compound	symmetry	system	theory	remark	result	measured
cadmium manganese tungsten oxide (Cd2MnWO6)	Fm-3m, No. 225	-	PBE+U	-	highest spin moment of any atom 4.360 μB	-
cadmium manganese sulfide (Cd4MnS5)	R3m, No. 160	-2% biaxial strain in the (0001) plane	WC	-	highest spin moment of any atom 4.579 μB; energy relative to the unstrained structure 5.837 meV/atom; avg. in-plane stress (+ = tension) -1.949 GPa	-
Eu2STe	P4/mmm, No. 123	-	PBEsol+U	-	highest spin moment of any atom 6.739 μB	-
Ni4SiGeO8	F-43m, No. 216	-	DFT-LDA	-	highest spin moment of any atom 1.518 μB	-
gadolinium tantalum oxide (GdTaO4)	P2/c, No. 13	+2% biaxial strain in the (001) plane	GGA-PBEsol	-	highest spin moment of any atom 6.786 μB; energy relative to the unstrained structure 7.334 meV/atom; avg. in-plane stress (+ = tension) 4.883 GPa	-
Fe3GaO6	R3	+1% biaxial strain in the (0001) plane, other dimensions held	mBJ	-	highest spin moment of any atom 4.093 μB	-
layered Li2MnO3	-	+1.5% uniaxial strain along [100]	LAK	not the ground state	highest spin moment of any atom 2.888 μB	Li2MnO3 (C2/m): ordered moment = 2.29 μB (for Mn, roughly, at 10 K, by neutron diffraction, on a single crystal)
TlCrSiO4	P213, No. 198	-	PBE+U	-	highest spin moment of any atom 2.830 μB	-
barium titanium ruthenium oxide (Ba2TiRuO6)	Amm2, No. 38	-	GGA-PBE	doubtful	highest spin moment of any atom 0.384 μB	-
Rb2AgNiF6	Fm-3m	-	PBE+U	-	highest spin moment of any atom 1.740 μB	-
KNiGeO4	Cc, No. 9	-	PBE+U	-	highest spin moment of any atom 2.120 μB	-
NaFeAs3O9	P-6c2, No. 188	-	r²SCAN	-	highest spin moment of any atom 3.710 μB	-